{"formula": "Mg2CoV2O8", "sg": "#64", "xc": "r²SCAN+U", "closest V–O contact distance [Å]": 1.70, "closest Mg–O contact distance [Å]": 2.02, "closest Co–O contact distance [Å]": 2.05}
{"formula": "CuAl3As2Se2", "sg": "P-4m2", "xc": "DFT (r2SCAN)", "copper 3d occupation number per atom": 9.8, "occupied Cu 3d band centre relative to the VBM [eV]": -1.54, "aluminum 3p occupation number per atom": 1.7, "arsenic 4s occupation number per atom": 1.4, "occupied As 4s band centre relative to the VBM [eV]": -11.53, "arsenic 4p occupation number per atom": 3.9}
{"formula": "TbYSi2O7", "sg": "#5", "xc": "DFT (r2SCAN)", "E_form [eV atom⁻¹]": -3.51}
{"formula": "Y2Pt3AgSn4", "sg": "#115", "xc": "DFT (r2SCAN)", "bulk modulus B [GPa]": 112}
{"formula": "TaV2Al4", "sg": "#139", "xc": "DFT (r2SCAN)", "Im ε_inter at ħω = 0.5 eV": 16, "Im ε_inter at ħω = 0.75 eV": 25, "Im ε_inter at ħω = 1 eV": 26, "Im ε_inter at ħω = 1.25 eV": 27, "Im ε_inter at ħω = 1.5 eV": 22, "Im ε_inter at ħω = 2 eV": 22}
{"formula": "C6H13N3O2S", "sg": "P-1", "xc": "r²SCAN+rVV10 shifted to the HSE06 gap", "long-wavelength limit of the optical refractive index n∞": 1.66, "optical dielectric constant": 2.76, "RI at 589 nm": 1.69, "long-wavelength Δn": 0.211, "Δn at 589 nm": 0.229, "νd": 41}
{"formula": "Co2NiCu", "sg": "R3m", "xc": "DFT (r2SCAN)", "remark": "metallic, and in good metals electrons carry most of the heat", "bulk/shear modulus ratio": 2.25, "longitudinal sound velocity vL [km s⁻¹]": 5.93, "transverse acoustic velocity [km s⁻¹]": 3.13, "average speed of sound [km s⁻¹]": 3.50, "Debye temp. [K]": 471, "theoretical minimum κL [W m-1 K-1]": 1.4}
{"formula": "Pd2AgSn", "sg": "#225", "xc": "DFT (r2SCAN)", "V/N [Å3/atom]": 16.7}
{"formula": "Ca4IrAg", "sg": "#15", "xc": "DFT (r2SCAN)", "average Bader charge of Ca [e]": 1.18, "average Bader charge of Ir [e]": -2.49, "average Bader charge of Ag [e]": -2.25}
{"formula": "ZrTa4Nb", "sg": "#164", "xc": "DFT (r2SCAN)", "unsigned quadrupole coupling constant (QCC) of Nb [MHz]": 36.1, "highest ν_NQR(Nb) [MHz]": 6.02}
{"formula": "EuH2", "sg": "#62", "xc": "hybrid DFT (HSE06)", "computed Eg (direct) [eV]": 1.83, "expt.": "band gap 1.85 eV (optical absorption)"}
{"formula": "La2V3Ge4", "sg": "P21/c", "xc": "DFT (r2SCAN)", "lanthanum 5d occupation number per atom": 2.4, "band center ε_5d − EF of occupied La states [eV]": -2.73, "lanthanum 4f occupation number per atom": 0.2, "band center ε_4f − EF of occupied La states [eV]": -1.59, "vanadium 3d occupation number per atom": 3.8, "band center ε_3d − EF of occupied V states [eV]": -1.44}
{"formula": "Ag12AlSn3", "sg": "P4/mmm", "xc": "DFT (r2SCAN)", "partial DOS of Ag 4d states at EF per eV and Ag atom": 0.052, "partial DOS of Al 3p states at EF per eV and Al atom": 0.53, "partial DOS of Sn 5s states at EF per eV and Sn atom": 0.094, "partial DOS of Sn 5p states at EF per eV and Sn atom": 0.60}
{"formula": "Li3V(HPO4)(PO4)(OH)", "sg": "#12", "xc": "r²SCAN+U", "E_above_hull [meV per atom]": 35, "volumetric mass density [g/cm³]": 2.73}
{"formula": "Cs2LuF5", "sg": "C2/m", "xc": "DFT (r2SCAN)", "E_form [eV atom⁻¹]": -3.71}
{"formula": "CaMg4Ag", "sg": "Pmma", "xc": "DFT (r2SCAN)", "V/N [Å3/atom]": 24.5}
{"formula": "Tl2Cu3Br8", "sg": "#12", "xc": "hybrid DFT (HSE06)", "computed band gap Eg [eV]": 0.66}
{"formula": "ErCu(TeO3)2Br", "sg": "#14", "xc": "DFT (r2SCAN)", "remark": "4f levels left out", "E_above_hull [meV per atom]": 0.0, "volumetric mass density [g/cm³]": 5.97, "net magnetic moment excluding 4f moments [μB per formula unit]": 0.00}
{"formula": "Ta5Ni4As4", "sg": "I4/m", "xc": "DFT (r2SCAN)", "tantalum 5d occupation number per atom": 4.2, "band center ε_5d − EF of occupied Ta states [eV]": -3.16, "nickel 3d occupation number per atom": 8.9, "band center ε_3d − EF of occupied Ni states [eV]": -2.22, "arsenic 4s occupation number per atom": 1.4, "band center ε_4s − EF of occupied As states [eV]": -13.39}
{"formula": "Na3Mn2ZrTe6", "sg": "#12", "xc": "r²SCAN+rVV10", "E_form [eV atom⁻¹]": -0.88}
{"formula": "Mg3Pd2AuIn3", "sg": "#189", "xc": "DFT (r2SCAN)", "unsigned quadrupole coupling constant (QCC) of Pd [MHz]": 4.04, "highest ν_NQR(Pd) [MHz]": 1.21, "EFG tensor eigenvalue Vzz for In [×10²¹ V/m²]": 3.85, "EFG asymmetry (In)": 0.80, "unsigned quadrupole coupling constant (QCC) of In [MHz]": 71.9, "highest ν_NQR(In) [MHz]": 11.3}
{"formula": "Li2VO2(PO4)", "sg": "Pna21", "xc": "DFT (r2SCAN)", "vanadium 3d occupation number per atom": 2.9, "occupied V 3d band centre relative to the VBM [eV]": -2.78, "phosphorus 3p occupation number per atom": 1.0, "occupied P 3p band centre relative to the VBM [eV]": -4.93, "oxygen 2p occupation number per atom": 4.9, "occupied O 2p band centre relative to the VBM [eV]": -2.33}
{"formula": "Zr3MoRh2", "sg": "#164", "xc": "DFT (r2SCAN)", "zirconium 4d occupation number per atom": 2.9, "band center ε_4d − EF of occupied Zr states [eV]": -2.54, "molybdenum 4d occupation number per atom": 5.6, "band center ε_4d − EF of occupied Mo states [eV]": -1.61, "rhodium 4d occupation number per atom": 8.3, "band center ε_4d − EF of occupied Rh states [eV]": -3.23}
{"formula": "Ca2IrGa7", "sg": "#115", "xc": "DFT (r2SCAN)", "N(EF) with SOC [per eV per atom]": 0.36}